First-principles data

Cu2GeSe3 (space group Cm) by DFT-PBEsol => formation enthalpy -0.18 eV atom⁻¹ [measured: Cu2GeSe3 (Cc): formation enthalpy -170 kJ/mol (at 298 K, by electromotive force measurements)]
rhombohedral Ge₃C (space group R3m) by PET-OMat-S (machine-learned potential) => formation enthalpy 0.55 eV atom⁻¹
orthorhombic CaCuOSe (space group Pmmm) by MACE-MPA-0 (machine-learned potential) => formation enthalpy -1.12 eV atom⁻¹
tetragonal Cu₃Au₅ (space group I4/mmm) by MACE-MPA-0 (machine-learned potential) => formation enthalpy -0.01 eV atom⁻¹
tetragonal Sr₂BiNbSe₆ (space group P4/mmm) by DFT-PBE => formation enthalpy -0.80 eV atom⁻¹
tetragonal Ni₂GeSi₂ (space group I4/mmm) by DFT-PBEsol => formation enthalpy -0.17 eV atom⁻¹
orthorhombic HfTiNb₂O₈ (space group C222) by DFT-PBEsol => formation enthalpy -2.91 eV atom⁻¹
AlB2-type yttrium diboride by PET-OMAD-S (machine-learned potential) => formation enthalpy -0.63 eV atom⁻¹
BiSbSe3 (space group Cm) by DFT-r2SCAN (remark: doubtful: it includes the strain energy of another functional's geometry) => formation enthalpy -0.29 eV atom⁻¹
WMoO6, sheet by DFT-PBEsol (remark: doubtful: it includes the strain energy of another functional's geometry) => formation enthalpy -2.01 eV atom⁻¹
rhombohedral Mn₂Ni₄TlGa (space group R-3m) by vdW-DF-cx (remark: doubtful: it includes the strain energy of another functional's geometry) => formation enthalpy 0.00 eV atom⁻¹
orthorhombic CaNi₂SnO₆ (space group Amm2) by PBE+U => formation enthalpy -1.56 eV atom⁻¹
monoclinic HfGe₂SiO₈ (space group C2/m) by DFT-PBEsol => formation enthalpy -2.36 eV atom⁻¹
Bh-ordered CoPt by DFT-PBEsol => formation enthalpy -0.02 eV atom⁻¹ [measured: CoPt (P4/mmm): formation enthalpy -25 kJ/mol, or -0.13 eV/atom (thermochemical compilation)]
monoclinic Sc₄YN₅ (space group C2/m) by DFT-PBE (remark: doubtful: it includes the strain energy of another functional's geometry) => formation enthalpy -2.06 eV atom⁻¹
orthorhombic Li₂Bi₂SO₃ (space group Imm2) by revTPSS (remark: doubtful: it includes the strain energy of another functional's geometry) => formation enthalpy -1.21 eV atom⁻¹
orthorhombic NbW₃S₈ (space group Pmm2) by optB88-vdW => formation enthalpy -1.09 eV atom⁻¹
orthorhombic K₂MnPI (space group Ima2), spins ferromagnetic by DFT-r2SCAN (remark: doubtful: it includes the strain energy of another functional's geometry) => formation enthalpy -0.85 eV atom⁻¹
cubic NaCsGeBr₆ (space group F-43m) by PET-MAD-S 1.6 (machine-learned potential) => formation enthalpy -1.21 eV atom⁻¹
Mn4C2AsCl (space group P-6m2) by SevenNet-0 (machine-learned potential) => formation enthalpy -0.04 eV atom⁻¹
BaCO3 (space group R32) by DFT-PBE => formation enthalpy -2.20 eV atom⁻¹ [measured: BaCO3 (witherite, Pnma): formation enthalpy -1216.3 kJ/mol (298 K)]
monoclinic Pb₄MgS₄Se (space group Cm) by DFT-PBE => formation enthalpy -0.77 eV atom⁻¹
cubic CdCu₃O₄ (space group Pm-3m) by revPBE => formation enthalpy -0.51 eV atom⁻¹
orthorhombic In₄P₃As (space group Pmm2) by PET-MAD-S 1.6 (machine-learned potential) => formation enthalpy -0.37 eV atom⁻¹
W4Mo (space group R-3m) by DFT-PBEsol => formation enthalpy 0.00 eV atom⁻¹
tetragonal Sr₂ZrTiO₆ (space group I4/m) by DFT-r2SCAN => formation enthalpy -3.51 eV atom⁻¹
Zn5SSe3Te (space group Imm2) by RPBE => formation enthalpy -0.59 eV atom⁻¹
tetragonal Nb₄TaN₅ (space group I4/mmm) by PET-OMat-S (machine-learned potential) => formation enthalpy -0.96 eV atom⁻¹
orthorhombic Sc₂AuGaGe₂ (space group Pmm2) by DFT-PBEsol => formation enthalpy -0.61 eV atom⁻¹
SrAu2O4 (space group I41/a) by DFT-PBEsol => formation enthalpy -1.08 eV atom⁻¹
monoclinic Sn₂Sc₂Se₅ (space group Cm) by AM05 => formation enthalpy -1.06 eV atom⁻¹
tetragonal copper aluminum dioxide (space group P4/mmm) by optB88-vdW (remark: doubtful: it includes the strain energy of another functional's geometry) => formation enthalpy -1.56 eV atom⁻¹